| formula | space group | system | theory | remark | result | observed |
|---|---|---|---|---|---|---|
| WIrCoCu | F-43m, #216 | - | DFT-LDA | - | magnetic moment 0.23 μB per atom | - |
| Ag2CuNTe4 | I-4, #82 | - | PET-MAD-S 1.6 (machine-learned potential) | doubtful: it relaxed to a cell whose proportions differ from the given one's by over 8% | second-order elastic constant C44 19.28 GPa; isotropic Poisson ratio (VRH) 0.370; polycrystalline longitudinal sound velocity 3.376 km s⁻¹; speed of sound (shear waves, polycrystal) 1.533 km s⁻¹; Debye temperature Θ_D from the average sound velocity 175.0 K | - |
| Lu3O4At | P4/mmm, #123 | - | DD-PBE0 | - | computed E_g 2.76 eV | - |
| zinc-blende cadmium(II) selenide | F-43m, #216 | - | HSE06+D3(BJ) | - | formation enthalpy -0.69 eV per atom | CdSe (P63mc): formation enthalpy -136 kJ/mol, or -0.7048 eV/atom |
| Li2CrCl4 | C2/m, #12 | - | GGA-PBEsol | - | magnetic moment 0.00 μB per atom | - |
| Y3ScPt4Ag4 | Cm | - | GGA-PBEsol | - | average DOS within approximately ±0.4 eV of the Fermi level 0.487 states/eV per atom | - |
| lithium tetraselenophosphate (Li3PSe4) | Pmn2_1, #31 | -1.6% biaxial strain in the (010) plane | rMS-RPBEl | doubtful | electron effective mass m* 0.69 m0 | - |
| BaPdAuGa | R3m, #160 | on the lattice of BaPdCuGa | r2SCAN meta-GGA | - | mean nearest-neighbour (NN) spacing 2.782 Å; mean distance between the gold site and the 6 closest atoms 2.711 Å | - |
| C20H28F2O4 | P2_1/c, #14 | - | HSE06+D3(BJ) | - | lowest zone-center optical phonon frequency (negative if imaginary) 28.22 cm⁻¹ | - |
| NaLi2Rh3Te6 | R-3 | - | HSE06 hybrid DFT | - | electron effective mass m* 0.44 m0 | - |
| Fe2PdPt6 | C2/m, #12 | - | GGA-PBEsol | - | formation enthalpy -0.14 eV per atom | - |
| V2RuIrRh8 | C2/m, #12 | +3.6% shear strain between [100] and [010] | mBEEF | - | average DOS within approximately ±0.4 eV of the Fermi level 0.879 states/eV per atom | - |
| Pd2NiIn | P4/mmm, #123 | on the lattice of Pd2AuIn | GGA-PBEsol | - | magnetic moment 0.15 μB per atom | - |
| γ′-trinickel aluminide | - | -1.6% uniaxial strain along [111] | r2SCAN meta-GGA | - | average DOS within approximately ±0.2 eV of the Fermi level 0.579 states/eV per atom; average v_F 3.156 10⁵ m/s; spin polarization near E_F -64.47 %; highest spin magnetic moment among all atomic sites 0.323 Bohr magnetons | unstrained Ni3Al (cubic Cu3Au type (L1_2), Pm-3m): ordered moment 0.075 μB (for Ni, magnetisation) |
| Hf2TiSiC4 | P3m1, #156 | P3m1 order with 10% unlike pairs | GW (G0W0@HSE06) | - | computed E_g 1.35 eV | - |
| Ga2TaBiO8 | Cmmm, #65 | at 6 GPa | PET-OMat-S (machine-learned potential) | - | average volume per atom 11.4 A^3/atom | - |
| TiMo5Al2 | P-4m2, #115 | - | GGA-PBEsol | - | bulk modulus 219 GPa | - |
| Fe2PtMn3Ni2 | R3m | - | r2SCAN meta-GGA | doubtful | formation enthalpy 0.00 eV per atom | - |
| ordered ScSn0.75Ge0.25 | Pmm2, #25 | -3% uniaxial strain along [001], other dimensions held | r2SCAN meta-GGA | - | average DOS within approximately ±0.2 eV of the Fermi level 0.543 states/eV per atom; E_strain 12.51 meV/atom; uniaxial tensile stress (negative in compression) -5.917 GPa | - |
| Ag6PO5Br | F-43m, #216 | - | MACE-MPA-0 (machine-learned potential) | - | lowest zone-center optical phonon frequency (negative if imaginary) -61.04 cm⁻¹ | - |
| Ir5Pd | P-3m1, #164 | - | LAK | - | average DOS within approximately ±0.2 eV of the Fermi level 0.965 states/eV per atom | - |
| GeSiO4 | Cmmm | - | HSE12s | - | computed minimum direct band gap 5.815 eV | - |
| IrC4N2H4Br2 | Cmmm | - | r2SCAN+rVV10 | doubtful: a missing or small moment may come from starting with too little spin, or none | computed E_g 0.00 eV | - |
| ordered ScTe0.75Se0.25 | Cmmm, #65 | +2.4% uniaxial strain along [100] | TASK | - | computed E_g 0.00 eV | - |